Q: What does r2SCAN give for Mn3P2 in P-3m1?
A: The average volume per atom is 16 A^3/atom.

Task: estimate the r2SCAN+U+rVV10 result for BiF6Mn in P21.
Answer: average volume per atom 13 A^3/atom

Q: What does r2SCAN+rVV10 give for Se5W in P1?
A: The average volume per atom is 26 A^3/atom.

Task: estimate the r2SCAN+rVV10 result for ScSbF6 in Imm2.
Answer: average volume per atom 15 A^3/atom

Q: What does r2SCAN give for Ag2MoPd in P21/m?
A: The average volume per atom is 16 A^3/atom.

Q: What does r2SCAN+U+rVV10 give for AlS3Ti in C2/m?
A: The average volume per atom is 19 A^3/atom.

Q: What does r2SCAN+rVV10 give for Mn2S5SiZn in C2?
A: The average volume per atom is 21 A^3/atom.

Q: What does r2SCAN give for SrHfSnS5 in P21/m?
A: The average volume per atom is 24 A^3/atom.

Task: estimate the r2SCAN result for BeS in P63mc.
Answer: average volume per atom 14 A^3/atom

Q: What does r2SCAN+rVV10 give for F2NReSeY in P-1?
A: The average volume per atom is 15 A^3/atom.

Task: estimate the r2SCAN result for In2O3 in P42/nmc.
Answer: average volume per atom 14 A^3/atom
In experiments on In2O3 (R-3c), the volume is 12.61 Å³/atom (diffraction).

Task: estimate the r2SCAN+U+rVV10 result for CrCu3Fe3O15Sc5 in P31m.
Answer: average volume per atom 12 A^3/atom

Q: What does r2SCAN+U+rVV10 give for MnVI4 in Fdd2?
A: The average volume per atom is 33 A^3/atom.

Task: estimate the r2SCANh result for Al5Ga3O12 in P-1.
Answer: average volume per atom 9 A^3/atom

Q: What does r2SCAN+rVV10 give for Hf2TeO6 in C2/c?
A: The average volume per atom is 12 A^3/atom.

Task: estimate the r2SCAN result for BaTe6WY2 in P-1.
Answer: average volume per atom 37 A^3/atom

Task: estimate the r2SCAN result for VCrGe2 in P21 (no spin).
Answer: average volume per atom 14 A^3/atom

Q: What does HSE06 give for Cs4Ge7Sn2 in Fmm2?
A: The average volume per atom is 39 A^3/atom.

Q: What does r2SCAN+rVV10 give for BiCaCl2O4P in P-1?
A: The average volume per atom is 18 A^3/atom.

Q: What does r2SCAN give for BeO in Pbca?
A: The average volume per atom is 7 A^3/atom.
As measured, BeO (P63mc) has a volume of 6.90 Å³/atom (diffraction).

Q: What does r2SCAN give for O4PtSc2 in P21/c (treated as non-magnetic)?
A: The average volume per atom is 12 A^3/atom.

Q: What does r2SCAN give for Ga2N3Si in Cm?
A: The average volume per atom is 11 A^3/atom.

Task: estimate the r2SCAN result for TaNbIr8 in Amm2.
Answer: average volume per atom 15 A^3/atom

Q: What does r2SCAN give for Au2InScSnTh in P-4m2?
A: The average volume per atom is 25 A^3/atom.

Task: estimate the r2SCAN result for Ba2O5Ti2 in P4/mmm.
Answer: average volume per atom 14 A^3/atom

Task: estimate the r2SCAN+rVV10 result for Cu3ScO3 in Pnna.
Answer: average volume per atom 12 A^3/atom

Task: estimate the r2SCAN+rVV10 result for SeV in P63/mmc.
Answer: average volume per atom 18 A^3/atom
Experimentally, it has a volume of 16.59 Å³/atom (diffraction).

Task: estimate the r2SCAN result for FeSi-type CrSi.
Answer: average volume per atom 12 A^3/atom
Experiment gives CrSi (P213) a volume of 12.33 Å³/atom (diffraction).

Task: estimate the PBEsol result for VCuSi2 in P4/nmm.
Answer: average volume per atom 12 A^3/atom

Q: What does r2SCAN give for CoSn in R-3m?
A: The average volume per atom is 20 A^3/atom.

Q: What does r2SCAN give for tetragonal GeO2?
A: The average volume per atom is 9 A^3/atom.
In experiments on GeO2 (P42/mnm), the volume is 9.26 Å³/atom (diffraction).

Q: What does PBEsol give for Cr4N16TiZn11 in P-4?
A: The average volume per atom is 11 A^3/atom.